Calculated properties

AgAuSe (space group P6₃/mmc) | PET-MAD-S 1.6 (machine-learned potential) (remark: doubtful: it relaxed to a cell whose proportions differ from the given one's by over 8%) | V/N 20.9 A^3/atom
Ba₄HgSnS₆ (space group P3̄m1) | GGA-PBE | V/N 29.7 A^3/atom
Na₄CTe₆O (space group P6̄2m) | SevenNet-0 (machine-learned potential) (remark: doubtful: it relaxed to a cell whose proportions differ from the given one's by over 8%) | V/N 29.1 A^3/atom
Ga₂SeS (space group R3m) | SevenNet-0+D3(BJ) (machine-learned potential) | V/N 22.9 A^3/atom
SiO₂ (space group P6₃22), +1.5% biaxial strain in the (11-20) plane | Tersoff (force field) | V/N 16.6 A^3/atom; vs expt.: unstrained SiO2 (P3121): volume = 12.56 Å³/atom (diffraction)
Li₆CTe (space group P6̄m2) | r²SCAN | V/N 15.3 A^3/atom
tetragonal zircon BiVO4 (space group I41/amd), +2.4% uniaxial strain along [110] | GGA-PBE | V/N 14.8 A^3/atom; vs expt.: unstrained BiVO4 (I41/amd): volume = 14.63 Å³/atom (diffraction)
Cu2MnSn (space group Ama2), +1% uniaxial strain along [100] | GGA-PBEsol (remark: not the ground state) | V/N 14.0 A^3/atom; vs expt.: unstrained Cu2MnSn (Fm-3m): volume = 14.72 Å³/atom (diffraction)
CeNi₂SiGe (space group I4mm) | GGA-PBE | V/N 16.1 A^3/atom
PdNi3Ge4 (space group Pm), -1.5% uniaxial strain along [001] | GGA-PBE | V/N 14.6 A^3/atom
α-Ti (space group P63/mmc) | GGA-PBE | V/N 17.4 A^3/atom; vs expt.: volume = 17.66 Å³/atom (diffraction)
B2 MgAg (space group Pm-3m) | PW91 | V/N 18.4 A^3/atom; vs expt.: volume = 18.16 Å³/atom (diffraction)
Pb3F5I (space group Cmc21), at 1.5 GPa | GGA-PBEsol | V/N 18.9 A^3/atom
SnSiO₄ (space group C2), at 1.5 GPa | SevenNet-l3i5 (machine-learned potential) | V/N 17.4 A^3/atom
Mn₃TlO₄ (space group Fm3̄m) | PBE+U | V/N 14.2 A^3/atom
CrAlO2Cl2 (space group Pmm2), +3% uniaxial strain along [010] | LDA+U | V/N 14.9 A^3/atom
InGa₅P₃As₃ (space group Pm), -4.5% uniaxial strain along [100] | MACE-MPA-0 (machine-learned potential) | V/N 22.7 A^3/atom
Cd4Zn2S3Se3 (space group P3m1) | GGA-PBEsol | V/N 24.5 A^3/atom
SiGe (space group P6₃/mmc) | DFT-LDA | V/N 17.4 A^3/atom
AgAl₃ (space group Cmmm) | MACE-MPA-0 (machine-learned potential) | V/N 16.7 A^3/atom
Cd₂STe (space group R3m), at 0.5 GPa | GGA-PBEsol | V/N 29.1 A^3/atom
Ni₂NBr (space group P4̄m2) | PET-OMAD-S (machine-learned potential) | V/N 14.6 A^3/atom
Mg₂ZnO₃ (space group P6̄m2), -1% biaxial strain in the (0001) plane | PET-OMAD-S (machine-learned potential) | V/N 11.0 A^3/atom
Mg₃Zn₅O₈ (space group C2) | MACE-MPA-0 (machine-learned potential) | V/N 12.9 A^3/atom
CSi5 (space group P3m1) | DFT-LDA | V/N 16.3 A^3/atom
beta-Cr₂N (space group P3̄1m) | PET-OMAD-S (machine-learned potential) | V/N 9.3 A^3/atom; vs expt.: volume = 9.97 Å³/atom (diffraction)
BaTiGe (space group P4/nmm), -1.6% biaxial strain in the (001) plane | r²SCAN | V/N 32.0 A^3/atom
wurtzite GaAs (space group P63mc), +1.5% biaxial strain in the (0001) plane | MS2 | V/N 23.5 A^3/atom; vs expt.: unstrained GaAs (F-43m): volume = 22.59 Å³/atom (diffraction)
Cd₄Hg₄Te₇Se (space group P3m1) | PET-OMat-S (machine-learned potential) | V/N 35.8 A^3/atom
RhPtCu₆ (space group P6̄m2) | SevenNet-l3i5 (machine-learned potential) | V/N 12.7 A^3/atom
NaZn₄Bi₂ (space group R3̄m) | MACE-MPA-0 (machine-learned potential) | V/N 24.7 A^3/atom
Ga₄Al₂P₅As (space group Cm), +2% biaxial strain in the (001) plane | PET-MAD-S 1.6 (machine-learned potential) | V/N 21.3 A^3/atom